First-principles data

Calculations on orthorhombic SrBi4Ta2O11Te [Pmc2_1] with r2SCAN yield a bulk elastic modulus of 74 GPa. Calculations on cubic TiNb2Mo [F-43m] with r2SCAN yield a bulk elastic modulus of 177 GPa. Calculations on rhombohedral MgFeGe(PO4)3 [R3c] with r2SCAN+U yield a bulk elastic modulus of 147 GPa. With r2SCAN, we obtain for ZnCoRhO4 [Imma] a bulk elastic modulus of 212 GPa. With r2SCAN+U, we obtain for tetragonal CsNiO2 [I-42d] a bulk elastic modulus of 69 GPa. Calculations on Ac2MnO4 [P42/ncm] with r2SCAN yield a bulk elastic modulus of 115 GPa. With r2SCAN, we obtain for trigonal BaIr2O6 [P-31m] a bulk elastic modulus of 96 GPa. With r2SCAN, we obtain for Mn4Co4GeSi3 [Pm] a bulk elastic modulus of 167 GPa. With r2SCAN, we obtain for OI-TiO2 [Pbca] a bulk elastic modulus of 248 GPa. Experiment gives TiO2 (phase not stated) a bulk modulus of 215 GPa. Calculations on hexagonal Ru2TiGe [P6_3/mmc] with r2SCAN+rVV10 yield a bulk elastic modulus of 217 GPa. Calculations on tetragonal AgAlGeSe4 [I-4] with r2SCAN+rVV10 yield a bulk elastic modulus of 40 GPa. With r2SCAN, we obtain for tetragonal CoNi3Be5 [I4mm] a bulk elastic modulus of 193 GPa. With r2SCAN, we obtain for orthorhombic Ba3BN3 [P2_12_12_1] a bulk elastic modulus of 43 GPa. Calculations on orthorhombic BaZnSiO4 [Pna2_1] with r2SCAN yield a bulk elastic modulus of 88 GPa. With r2SCAN+D4, we obtain for monoclinic ZrO(SeO3) [P2_1/m] a bulk elastic modulus of 98 GPa. Calculations on trigonal Ge2SiTe3 [P3m1] with r2SCAN+rVV10 yield a bulk elastic modulus of 39 GPa. With r2SCAN+rVV10, we obtain for Li15Mg9Pd11AgSn12 [P3m1] a bulk elastic modulus of 80 GPa. Calculations on LiSc5Zr3N9 [Cm] with r2SCAN yield a bulk elastic modulus of 211 GPa. Calculations on orthorhombic CdTeO3 [Pbca] with r2SCAN+rVV10 yield a bulk elastic modulus of 44 GPa. Calculations on tetragonal Ag6GeO4(SeO4) [I4_1/amd] with r2SCAN+rVV10 yield a bulk elastic modulus of 85 GPa. Calculations on rhombohedral Mg2Hf3N4 [R-3m] with r2SCAN yield a bulk elastic modulus of 165 GPa. Calculations on hexagonal Y2InGa3O9 [P6_3cm] with r2SCAN yield a bulk elastic modulus of 179 GPa. Calculations on SrPb2Sn2 [Cmcm] with r2SCAN yield a bulk elastic modulus of 41 GPa. With r2SCAN+D4, we obtain for AgI [P3221] a bulk elastic modulus of 16 GPa. Experiment gives AgI (wurtzite, P63mc) a bulk modulus of 23.84 GPa (298 K, adiabatic, Hill average of measured single-crystal constants, ultrasonic pulse). With r2SCAN, we obtain for rhombohedral MoRe3Si4 [R3] a bulk elastic modulus of 258 GPa. With r2SCAN, we obtain for Rb3Ca2VMo2O12 [C2/c] a bulk elastic modulus of 44 GPa. Calculations on monoclinic ZnN2O2F4 [P2_1/c] with r2SCAN+rVV10 yield a bulk elastic modulus of 37 GPa. Calculations on orthorhombic Na3W2O7 [Cmc2_1] with r2SCAN+rVV10 yield a bulk elastic modulus of 114 GPa. Calculations on tetragonal Cu3O4 [P4/m] with r2SCAN+U yield a bulk elastic modulus of 47 GPa. With r2SCAN, we obtain for hexagonal Ge2ON2 [P-62m] a bulk elastic modulus of 103 GPa. With r2SCAN, we obtain for monoclinic ScVO4 [P2/c] a bulk elastic modulus of 159 GPa. Measurements on ScVO4 (zircon, I41/amd) find a bulk modulus of 178 GPa (300 K, high-pressure powder XRD). Calculations on triclinic Na3V5O14 [P-1] with r2SCAN+rVV10 yield a bulk elastic modulus of 38 GPa.